Within HSE06, Hg1 Te5 Zn4 (R3m, No. 160) (uniaxially strained by +2% along [0001], zero transverse strain) is found to have a theoretical minimum direct energy gap of 1.147 eV. Within HSE06, Ni2In-type CaH₂ (initial space group Cmcm) is found to have a theoretical minimum direct energy gap of 3.479 eV, a median energy of optical transitions of 6.628 eV and a ΔE relative to P63/mmc of 0.00 meV per atom. La2AlLuO6 (Pm) (+2% uniaxial strain along [001], other dimensions held) was studied in HSE06@PBE, where its theoretical minimum direct energy gap equals 5.146 eV. Within evGW@r2SCAN, La1 Rb1 S2 (R3̄m, No. 166) is found to have a theoretical minimum direct energy gap of 4.883 eV. As2 Sc4 Se3 (C2/m, No. 12) was studied in PBEsol (remark: doubtful: the gap is so narrow that the bands may be crossed or inverted), where its theoretical minimum direct energy gap equals 0.403 eV. Within HSE06, InGa5AsSb5 (P3m1) (-1.2% uniaxial strain along [0001]) is found to have a theoretical minimum direct energy gap of 0.600 eV. Al3 As1 Ga3 N3 P2 (P1, No. 1) was studied in mBEEF, where its theoretical minimum direct energy gap equals 0.293 eV. zircon-type LuVO4 (I41/amd) was studied in DD-PBE0, where its theoretical minimum direct energy gap equals 5.096 eV. Experiment gives LuVO4 (I41/amd) a band gap of 3.8 eV (single crystal). Within HSE06, Cu2 Mg1 O2 Se2 Sr2 (I4/mmm, No. 139) (at 16 GPa) is found to have a theoretical minimum direct energy gap of 3.198 eV and a harmonic average of the effective mass of holes over crystal directions of 0.530 m0. Hg4 Mg1 S5 (P3m1, No. 156) (P3m1 ordering, 10% unlike pairs) was studied in HSE06, where its theoretical minimum direct energy gap equals 0.726 eV and its ΔE relative to the P3m1 ordered structure (20% unlike pairs) equals -0.722 meV per atom. Within HSE06+D3, As4SO7 (P-1) (on the lattice of P4SO7) is found to have a theoretical minimum direct energy gap of 4.324 eV. La1 Se1 Te1 Tl1 (P6̄m2, No. 187) was studied in B3LYP, where its theoretical minimum direct energy gap equals 3.221 eV. Within LDA, Mg2 O6 Ti1 Zr1 (R3, No. 146) (biaxially strained by +1% in the (112̄0) plane) is found to have a theoretical minimum direct energy gap of 3.603 eV. Kr (P6₃/mmc, No. 194) (at 1.5 GPa) was studied in MS2, where its theoretical minimum direct energy gap equals 8.231 eV. As measured, Kr (Fm-3m) at ambient pressure has a band gap of 11.6 eV (exciton series limit in absorption and reflection). Nb1 O8 Sb1 Sc2 (Cmmm, No. 65) was studied in HSE06, where its theoretical minimum direct energy gap equals 3.048 eV. Al3 Ga1 P4 (Pmm2, No. 25) (biaxially strained by +1.5% in the (100) plane) was studied in HSE06, where its theoretical minimum direct energy gap equals 2.220 eV. Cs₂NaScCl₆ double perovskite (biaxially strained by +2% in the (001) plane) was studied in PBEsol, where its theoretical minimum direct energy gap equals 3.953 eV. Within PBE0, Cu2HgTiS4 (I-42m) is found to have a theoretical minimum direct energy gap of 2.178 eV. Al1 B5 N4 P2 (P6̄m2, No. 187) was studied in MS-B86bl, where its theoretical minimum direct energy gap equals 1.273 eV. C₆H₁₆Al₂Cl₄N₂ (P1̄, No. 2) (ε_[010] = -1%, uniaxial) was studied in HSE06+D3, where its theoretical minimum direct energy gap equals 7.235 eV. Ba1 Hf1 Na2 Se4 (I4̄2m, No. 121) was studied in M06, where its theoretical minimum direct energy gap equals 4.028 eV. monoclinic Cu₂GeS₃ (Cc, No. 9) was studied in PBEsol, where its theoretical minimum direct energy gap equals 0.181 eV. Experimentally, Cu2GeS3 (Cc) has a band gap of 1.59 eV (exciton photoluminescence). Within r2SCAN+D3(BJ), CH₆BF₄N₃ (R3m, No. 160) (at 3 GPa) is found to have a theoretical minimum direct energy gap of 6.253 eV. Experimentally, CH6BF4N3 (R3m) at ambient pressure has an optical gap of 6.42 eV (UV transmission cut-off edge). B1 Cu1 Hg1 Se4 Zn1 (I4̄, No. 82) (ε_[100] = +1%, uniaxial) was studied in mBEEF, where its theoretical minimum direct energy gap equals 0.571 eV. Ag3 Cu1 S2 (I4₁/a, No. 88) was studied in DD-r2SCANH, where its theoretical minimum direct energy gap equals 1.950 eV and its median energy of optical transitions equals 4.874 eV. Experiment gives Ag3 Cu1 S2 (jalpaite, I41/amd) a band gap of 1.05 eV (298 K, direct). Within HSE06, Ge2 S3 Te1 (C2, No. 5) (ε_[010] = -1%, uniaxial) is found to have a theoretical minimum direct energy gap of 2.742 eV and a median energy of optical transitions of 6.159 eV. Within HSE06, Ba1 O3 Ru1 (P2₁/m, No. 11) is found to have a theoretical minimum direct energy gap of 1.454 eV, a Hill shear modulus of 61.69 GPa, a Young's modulus E in the Hill approximation of 160.0 GPa, a νH of 0.297, a polycrystalline longitudinal sound velocity of 5.555 km s⁻¹ and an isotropic aggregate VS of 2.985 km s⁻¹. Within HSE06@PBE, Al1 In2 Sb3 (Cm, No. 8) is found to have a theoretical minimum direct energy gap of 0.884 eV. Within revPBE0, Ag2 S1 Si1 Te3 Zn1 (Cm, No. 8) is found to have a theoretical minimum direct energy gap of 1.761 eV. ScGaNb2O8 (P-1) (+1.5% biaxial strain in the (010) plane) was studied in HSE06, where its theoretical minimum direct energy gap equals 4.819 eV. ZrFeCoGa (F-43m) was studied in HSE06, where its theoretical minimum direct energy gap equals 1.087 eV. Within HSE06, As2 Ge1 Te4 (R3̄m, No. 166) (biaxially strained by -1% in the (0001) plane) is found to have a theoretical minimum direct energy gap of 0.566 eV.